Computed values

crystal	symmetry	case	method	remark	result	measured
CaZrBi	I4/mmm	-	r2SCAN+rVV10	-	theoretical density 6.80 g/cm^3; formation energy with respect to competing phases 61 meV/atom; cohesive energy of the solid 4.26 eV per atom; D(E$_{F}$) 0.76 per eV per atom	-
Sr$_{2}$Hf$_{3}$O$_{8}$	C2/m	-	G0W0 with spin-orbit coupling	-	calculated VBM–CBM gap 6.75 eV	-
Ga$_{4}$SnSb$_{2}$Te	I-42m	interstitial Zn ($\mathrm{Zn_{i}}$)	r2SCAN+rVV10	-	difference in total cell magnetic moment (with minus without one interstitial Zn atom) 0.00 Bohr magnetons	-
Sr$_{2}$Sb$_{2}$O$_{7}$	Imma	-	r2SCAN+rVV10	-	total magnetic moment per atom 0.00 Bohr magnetons per atom	-
ZnGa$_{2}$GeN$_{4}$	Pmn2$_{1}$	-	evGW0 from r2SCAN	-	minimum direct band gap (evGW0) 3.67 eV	ZnGa2GeN4 (alloy, P63mc): band gap = 3.02 eV
MgSnP2	I-42d	-	DD-RSH-CAM with spin-orbit coupling	-	calculated VBM–CBM gap 2.25 eV	-
Ac$_{3}$Mg$_{2}$Au$_{3}$In	Amm2	(001) slab	the study of adsorption in HSE06+D4 (starting from r2SCAN's structures)	-	HSE06-D4 adsorption energy of CO -1.34 eV	-
YCuGa$_{2}$	Cmmm	-	DFT-r2SCAN	-	modulus of rigidity (G) 54 GPa; modulus of elasticity 135 GPa	-
Zr$_{3}$Mn$_{4}$Si$_{4}$	Immm	(015) slab	DFT-r2SCAN	-	surface energy σ 2.01 J/m²	-
CuAsO$_{4}$	C2/c	-	DFT-r2SCAN	-	mass loss as O$_{2}$ in the first decomposition step 4.0 %	-
TiAs	Fm-3m	-	DFT-r2SCAN	-	maximum local moment m$_{max}$ 0.39 Bohr magnetons; spontaneous magnetization 0.00 T; magnitude of the spin polarization at the Fermi level 0.00 %; lowest energy among non-FM spin configurations, referenced to FM -7.5 meV per magnetic atom	-
Cu$_{2}$HgSiTe$_{2}$Se$_{2}$	Fmm2	(001) slab	r2SCAN+rVV10	may be polar	surface energy σ 0.83 J/m²	-
Ni$_{32}$B$_{23}$P	Pm	no spin	DFT-r2SCAN	-	heat of formation -0.29 eV per atom	-
stannite-type Cu₂HgSnTe₄	-	-	the study of doping limits (r2SCAN+rVV10, against HSE06's band edges)	-	CBM energy minus n-type Fermi-level pinning energy -0.007 eV; p-type doping limit relative to the valence band maximum -0.08 eV	-
Rb$_{8}$Na$_{15}$AgSb$_{8}$Se$_{32}$	I-4	(101) slab	DFT-r2SCAN	-	surface energy σ 0.26 J/m²	-
Ba12Ga3O4	Im-3	(110) surface	DFT-r2SCAN	on the first side of (110), nearest to Ba	E$_{a}$(H$_{2}$(g) dissociative adsorption, r2SCAN) 0.049 eV; r2SCAN transition-state energy for H$_{2}$ dissociation 0.05 eV	-